DFT results

BaLaPt₈B₂ in P6/mmm / r2SCAN meta-GGA / spectral reflectance R(λ) at 450 nm: 52 % / spectral reflectance R(λ) at 550 nm: 53 % / spectral reflectance R(λ) at 633 nm: 53 % / spectral reflectance R(λ) at 650 nm: 53 %
CsPbSeF in R3̄m / r2SCAN+rVV10 / shortest Pb–F bond length: 2.51 angstrom / shortest Cs–F bond length: 2.92 angstrom / shortest Pb–Se bond length: 2.97 angstrom
BaScF₅ in C2/c / r2SCAN meta-GGA / mean Bader atomic volume of barium: 22.2 Å³ / mean Bader atomic volume of scandium: 8.1 Å³ / mean Bader atomic volume of fluorine: 13.0 Å³
perovskite TlCoF₃ / r2SCAN+U / mean Bader atomic volume of thallium: 24.1 Å³ / mean Bader atomic volume of cobalt: 9.1 Å³ / mean Bader atomic volume of fluorine: 12.5 Å³
KScCr₂O₈ in P3̄m1 / r2SCAN meta-GGA / effective mass of electrons: 2.00 m₀
Pd6Au5In in Cmmm / r2SCAN meta-GGA / ωp: 5.67 eV / RMS Fermi velocity: 8.57 ×10⁵ m/s / ρ·λ: 13.8 ×10⁻¹⁶ Ω m² / minimum unscreened plasma frequency: 5.40 eV / maximum plasma frequency: 5.87 eV / ρ × λ (best axis): 13.1 ×10⁻¹⁶ Ω m²
CH₆BeBr₃P in Pc / r2SCAN+rVV10 / ΔHf: -0.5 eV/atom
RbPbMgCl₆ in P3̄1c / r2SCAN+rVV10 / Rb 4p orbital occupancy per atom: 6.0 / centroid of the occupied Rb 4p PDOS (E_VBM = 0): -9.28 eV / Pb 6s orbital occupancy per atom: 1.7 / centroid of the occupied Pb 6s PDOS (E_VBM = 0): -6.71 eV / Pb 6p orbital occupancy per atom: 1.4 / Cl 3p orbital occupancy per atom: 5.6
C₁₂H₁₆Cl₂O₃S in P1̄ / r2SCAN+rVV10 / energy above the convex hull: 179 meV per atom / E_coh: 4.52 eV/atom / calculated density: 1.54 g/cm^3
Rb₃PS₄ (rubidium tetrathiophosphate) in Pnma / r2SCAN with spin–orbit coupling / valence-band spin splitting Δv: 0.00 meV / spin-splitting parameter α of the valence band: 0.00 eV Å / spin-orbit-induced spin splitting in the conduction band: 0.00 meV / CB spin-splitting coefficient α: 0.00 eV Å
Zr6FeP2 in P-62m / r2SCAN meta-GGA / ρλ along the worst axis: 38.8 ×10⁻¹⁶ Ω m²
Nb₃FeRu₂ in Cmmm / r2SCAN meta-GGA / mean Bader atomic volume of niobium: 13.9 Å³ / mean Bader atomic volume of iron: 13.8 Å³ / mean Bader atomic volume of ruthenium: 18.7 Å³
Ca₄AsPO in I4mm / HSE06 hybrid DFT / calculated band-gap energy: 2.0 eV
Fe₆RhSi in P4/mmm / r2SCAN meta-GGA / shortest Fe–Fe distance: 2.49 angstrom / shortest Fe–Si bond length: 2.49 angstrom / shortest Fe–Rh bond length: 2.52 angstrom
Sc₆Sn₂Sb in P6̄2m / r2SCAN meta-GGA / 400–700 nm absorption cross section per volume of a sphere in water in the small-particle limit: 16 μm²/μm³ / 700–1350 nm absorption cross section per volume of a sphere in water in the small-particle limit: 5.5 μm²/μm³
Cu2As2O7 in C2/c / r2SCAN meta-GGA / TN: 60 K / MFA critical temperature Tc: 115 K / Weiss temperature θW: -113 K [measured: Néel temperature 10 K (roughly, from the magnetic susceptibility, on a single crystal)]